DFT results

| compound | symmetry | case | method | remark | result | experiment |
|---|---|---|---|---|---|---|
| Ge3N4 | I-43d | - | SevenNet-l3i5+D3(BJ) (machine-learned potential) | - | energy relative to the P63/m structure 34.82 meV/atom | - |
| Sn2HfS6 | P-3m1 | - | GW (G₀W₀@PBE) | - | calculated band gap 1.82 eV | - |
| BiVTe4 | P2/m | - | DFT (PBEsol) | - | volume 28.6 Å³ per atom | - |
| B2 TiRu | - | - | WC | - | density of states within about 0.2 eV of the Fermi level 0.270 states/eV per atom; mean Fermi velocity 6.644 10⁵ m/s | - |
| indium antimonide-I | - | -0.5% uniaxial strain along [001] | DFT (PBEsol) | - | calculated band gap 0.00 eV | unstrained InSb (ZnS type, F-43m): band gap = 0.17 eV (298 K) |
| VNbS4 | - | two-dimensional (2D) nanosheet | DFT-LDA | doubtful | work function 6.14 eV | - |
| Pb2SnTiO6 | P4mm | -3% biaxial strain in the (001) plane | HSEsol | - | calculated smallest direct gap 3.004 eV | - |
| SnSiO4 | Cmmm | +0.8% biaxial strain in the (100) plane | DFT (PBE) | - | volume 10.3 Å³ per atom | - |
| Mo2ReS6 | - | two-dimensional (2D) nanosheet | BLYP | - | work function 4.02 eV | - |
| Zn2GeSe3 | P3m1 | - | rev-vdW-DF2 | - | volume 25.7 Å³ per atom | - |
| ScGe2SbSe5 | P3m1 | - | rVV10 | - | volume 25.1 Å³ per atom | - |
| PtPdGeSi | Pm | +1.6% uniaxial strain along [100] | DFT (PBEsol) | - | volume 15.4 Å³ per atom | - |
| Zr2VWMn4 | R-3m | - | revPBE | doubtful: it includes the strain energy of another functional's geometry | formation energy 0.00 eV per atom | - |
| trigonal selenium | P3221 | - | PBE+D3(BJ) | doubtful: it relaxed to a cell whose proportions differ from the given one's by over 8% | volume 24.4 Å³ per atom | volume = 27.10 Å³/atom (diffraction) |
| Cs2PbSnI6 | P4/m | -3.6% biaxial strain in the (001) plane, other dimensions held | PET-OMat-S (machine-learned potential) | - | energy relative to the unstrained cell 14.72 meV/atom; mean in-plane stress, positive in tension -1.458 GPa | - |
| BiSb3Se3Te3 | R3m | - | PET-OMAD-S+D3(BJ) (machine-learned potential) | - | shear modulus (Hill average) 19.68 GPa; Young's modulus (Hill average) 51.98 GPa; Poisson's ratio (Hill average) 0.321 | - |
| Fe2CoNi5 | Pmmm | -0.8% biaxial strain in the (100) plane | DFT (PBEsol) | - | volume 10.5 Å³ per atom | - |
| galaxite (manganese aluminate) | - | - | SCAN | not the ground state | largest spin moment on one atom 4.466 μB | ordered moment = 3.58 μB (spinel, for Mn, 4.2 K, tetrahedral site, inversion 0.042, not corrected for inversion, neutron diffraction) |
| GeTe (germanium telluride) | P63mc | - | HSE06@PBE | - | calculated smallest direct gap 1.632 eV | - |
| ZrMoCoSi2 | I-4m2 | - | DFT (PBEsol) | - | formation energy -0.49 eV per atom | - |
| alpha-gallium phosphate | - | -1% biaxial strain in the (0001) plane | DFT (PBE) | - | strain normal to the (0001) plane 0.506 % | - |
| B1 zirconium nitride | - | +3% biaxial strain in the (001) plane | DFT (PBE) | - | lowest optical phonon at the zone centre (negative if imaginary) 397.7 cm⁻¹ | - |
| ZrMo2O8 (zirconium molybdate) | - | two-dimensional (2D) nanosheet, +1% biaxial strain in its plane | HSE06@PBE | - | calculated band gap 5.08 eV | - |
| Sb2Te3 (antimony telluride) | - | two-dimensional (2D) nanosheet | DFT-LDA | - | electron affinity 4.36 eV | - |